Q: What does GGA-PBEsol give for Ta4ZnGaC2 (P-6m2, hexagonal)?
A: The cell volume per atom is 14.0 Å³ per atom.

Task: estimate the LDA result for Ge substituting for Sb (next to 3 Ga and 1 In) in InGa7P6Sb2 (Pm) (1 in 4).
Answer: computed energy of the lowest unoccupied state relative to the highest occupied state 0.000 eV

Task: estimate the HSE result for NaRuBi2O6 (001) (P2_1/c, monoclinic) (8.0 Å film) (remark: not the ground state).
Answer: ⟨d_NN⟩ 2.016 Å, film thickness measured between the outermost atomic centers 7.534 Å and smallest interatomic separation 1.797 Å

Q: What does r²SCAN give for Rh substituting for Nb in B-Nb2O5 (1 in 8)?
A: The total spin magnetic moment of the cell is 2 Bohr magnetons and the largest on-site spin moment is 0.778 Bohr magnetons.

Task: estimate the MS0 result for BaCo2Ge2 (100) (I4/mmm, tetragonal) (4.0 Å film) (remark: doubtful).
Answer: spin polarization near the Fermi level 31.43 %

Q: What does r²SCAN give for Ge substituting for Si (next to 4 Ni, 2 Rh and 4 Si) in RhNiSi2 (P4mm, tetragonal) (1 in 16)?
A: The length of lattice vector a is 3.186 Å, the cell length c is 4.920 Å, the mean dopant–neighbour distance over the 10 closest atoms is 2.577 Å and the relative change in volume per atom is 0.771 %.

Q: What does MACE-MPA-0 (machine-learned potential) give for Na6OTe2 (P-3m1, trigonal)?
A: The compression modulus is 26 GPa.

Task: estimate the LDA result for Rb2SnBr2Cl4 (I4/mmm).
Answer: directional harmonic mean hole mass ⟨1/m_h*⟩⁻¹ 0.991 m_0

Q: What does HSE give for neutral Zn on the Hg site in ordered Hg0.25Zn0.75S0.75Se0.25 (R3m, rhombohedral) (32-atom cell, from the pure elements)?
A: The ΔE_f is -1.49 eV.

Q: What does r²SCAN give for TiF2 (Fm-3m)?
A: The net spin moment is 0.67 Bohr magnetons per atom.

Q: What does vdW-DF-cx give for a neutral S-on-Se antisite (site 3 of 3) in ZrPtSSe3 (Pm) (24-atom cell)?
A: The computed widest band gap in the vicinity of the Fermi level is 0.286 eV and the computed energy of the lowest unoccupied state relative to the highest occupied state is 0.286 eV.

Q: What does HISS give for Mo substituting for W (next to 8 Al and 4 Co) in W4CoCuAl10 (P4/mmm, tetragonal) (25% Mo)?
A: The density of states within about 0.4 eV of the Fermi energy is 0.083 states/eV per atom, the spin polarization near the Fermi level is -7.26 %, the total spin magnetic moment of the cell is 2.157 Bohr magnetons and the largest on-site spin moment is 2.006 Bohr magnetons.

Q: What does HISS give for Al3AsSb2 (100) (I-4m2, tetragonal) (4.3 Å film)?
A: The E_vac − E_CBM is 3.54 eV.

Task: estimate the GGA-PBEsol result for Ca substituting for Ti in beta-Ti3Au (Pm-3n) (1 in 24).
Answer: density of states within about 0.4 eV of the Fermi energy 1.173 states/eV per atom

Q: What does vdW-DF2 give for Ba3Ag3Al2CdGe6 (F222, orthorhombic)?
A: The density of states within about 0.4 eV of the Fermi energy is 0.277 states/eV per atom.

Q: What does HSE give for Y substituting for Nb in fergusonite LaNbO4 (C2/c, monoclinic) (1 in 4)?
A: The computed widest band gap in the vicinity of the Fermi level is 3.322 eV, the computed energy of the lowest unoccupied state relative to the highest occupied state is 1.687 eV, the total spin magnetic moment of the cell is 2 Bohr magnetons and the largest on-site spin moment is 0.809 Bohr magnetons.
As measured, undoped LaNbO4 (monoclinic fergusonite, C2/c) has a band gap of 4.35 eV (powder, UV-vis diffuse reflectance).

Q: What does BEEF-vdW give for Zr8Au (I4/mmm) (remark: doubtful: it includes the strain energy of another functional's geometry)?
A: The heat of formation is -0.07 eV atom⁻¹.

Q: What does SOGGA give for Nb3AlC (Cmcm, orthorhombic)?
A: The density of states within about 0.4 eV of the Fermi energy is 0.465 states/eV per atom.

Q: What does HSE give for Rb2TiBr4I2 (010) (C2/m, monoclinic) (11.2 Å film)?
A: The E_vac − E_CBM is 4.33 eV.

Q: What does HSE give for LaAu2GaSn (100) (P4/nmm, tetragonal) (4.5 Å film) (remark: doubtful: it includes the strain energy of another functional's geometry)?
A: The surface energy σ is 0.97 J m⁻².

Task: estimate the r²SCAN result for WB2 (11-20) (R-3m, rhombohedral) (11.7 Å film).
Answer: ⟨d_NN⟩ 1.906 Å, film thickness measured between the outermost atomic centers 9.992 Å and smallest interatomic separation 1.639 Å

Q: What does PET-OMat-S+D3(BJ) (machine-learned potential) give for ordered Cd0.8Zn0.2S (11-20) (R3m, rhombohedral) (6.1 Å film)?
A: The surface energy σ is 0.57 J m⁻².

Task: estimate the mBEEF result for BeCdZnTe3 (P3m1).
Answer: CBM effective mass 0.14 m_0

Task: estimate the LDA result for Ca8As5S (I-4, tetragonal).
Answer: density of states within about 0.4 eV of the Fermi energy 0.486 states/eV per atom